First-principles data

Within DD-r2SCANH, monoclinic Sn2SeSO10 [C2] (under an applied pressure of 1.5 GPa) is found to have a computed energy gap of 6.11 eV.
cubic YbTlF3 [Pm-3m] was studied in SevenNet-l3i5 (machine-learned potential), where its E_f equals -3.26 eV atom⁻¹.
Within MS-B86bl, trigonal MnLiK2H6 [P-3m1] is found to have a maximum site-projected spin moment of 2.009 Bohr magnetons.
Sn2Ge5Te7 [R-3m] (-2% uniaxial strain along [0001]) was studied in PET-OMAD-S (machine-learned potential), where its cell volume per atom equals 26.9 Å³/atom.
monoclinic PbSnRh6 [C2/m] (C2/m atomic arrangement) was studied in PBEsol, where its cell volume per atom equals 15.2 Å³/atom.
Within r2SCAN+rVV10, tetragonal B2PAs [I-42d] is found to have an effective mass of electrons of 0.29 m_0.
Within MS-PBEl, hexagonal AuTa4C2P [P-6m2] (remark: doubtful: it includes the strain energy of another functional's geometry) is found to have an E_f of -0.59 eV atom⁻¹.
Within HSE03, TlFeSe2 [C2/m] (-1% uniaxial strain along [010]) (remark: not the ground state; doubtful) is found to have a total energy per atom referenced to zero strain of 0.687 meV per atom and a σ (uniaxial, tension positive) of -0.787 GPa.
Within r2SCAN, monoclinic Ni2CoWMoSi4 [C2] (under an applied pressure of 16 GPa) is found to have an average DOS within approximately ±0.4 eV of the Fermi level of 0.423 states/eV per atom.
Within r2SCAN+SOC, tetragonal Mo3Nb2Ta [I4/mmm] (I4/mmm chemical order, 56% hetero-pairs) (remark: doubtful: it includes the strain energy of another functional's geometry) is found to have an energy difference ΔE with respect to the P4/mmm ordered configuration of 0.441 meV per atom.
trigonal CuAgF6 [P312] was studied in r2SCAN, where its unit-cell parameter a equals 4.862 Å, its unit-cell parameter c equals 4.691 Å, its ρ equals 4.935 g/cm³, its mean nearest-neighbour (NN) spacing equals 1.903 Å, its shortest bond length from Cu to its first coordination sphere equals 1.882 Å and its largest Cu–ligand distance in the first coordination shell equals 1.882 Å.
TcOF4 [C2/c] was studied in BEEF-vdW, where its cell volume per atom equals 15.5 Å³/atom. Experimentally, TcOF4 (P63/m) has a volume of 15.43 Å³/atom (diffraction).